Calculated properties

When Al5N3O3 (Pmm2) is calculated with BLYP+D3(BJ), the calculated largest E_g near the Fermi energy is 3.737 eV and the calculated highest occupied to lowest unoccupied eigenvalue gap is 3.737 eV.
When AlAs4In5P2 (P3m1) is calculated with MS1, the calculated largest E_g near the Fermi energy is 0.407 eV and the calculated highest occupied to lowest unoccupied eigenvalue gap is 0.407 eV.
We ran HSE06 on Au on the In site (AuIn) in thortveitite-type Ge2In2O7 (C2/m) (sublattice concentration 1/6) and found that its calculated largest E_g near the Fermi energy is 2.049 eV and its calculated highest occupied to lowest unoccupied eigenvalue gap is 2.049 eV. Experimentally, undoped Ge2In2O7 (C2/m) has a band gap of 4.43 eV.
When As2CaGa2O7 (R32) is calculated with r2SCAN+rVV10, the calculated largest E_g near the Fermi energy is 4.341 eV and the calculated highest occupied to lowest unoccupied eigenvalue gap is 4.341 eV.
We ran LC-ωPBE on the neutral Ar interstitial (Ar_i) in Cl5Cs2OTa (I4mm) (36-atom supercell) and found that its calculated largest E_g near the Fermi energy is 9.773 eV and its calculated highest occupied to lowest unoccupied eigenvalue gap is 9.773 eV.
We ran LC-ωPBE on As on the S site (AsS) (site 1 of 3) in Cu2S4SiZn (Pmn2_1) (sublattice concentration 1/16) (remark: doubtful) and found that its calculated largest E_g near the Fermi energy is 5.378 eV. Measurements on undoped Cu2S4SiZn (orthorhombic, wurtzite-derived, Pmn21) find a band gap of 3.04 eV.
We ran vdW-DF-cx on Re on the In site (ReIn) in zinc-blende AsIn (F-43m) (with 12.5% rhenium) and found that its calculated largest E_g near the Fermi energy is 0.246 eV and its calculated highest occupied to lowest unoccupied eigenvalue gap is 0.000 eV. Experimentally, undoped AsIn (F-43m) has a band gap of 0.36 eV.
We ran HSE06 on Br6Cs2Po (Fm-3m) and found that its calculated largest E_g near the Fermi energy is 3.479 eV and its calculated highest occupied to lowest unoccupied eigenvalue gap is 3.479 eV.